DFT results

[r2SCAN meta-GGA] triclinic Sn₂P₂O₇: average volume per atom = 15 Å³ per atom [experiment: volume = 15.19 Å³/atom (293 K, diffraction)]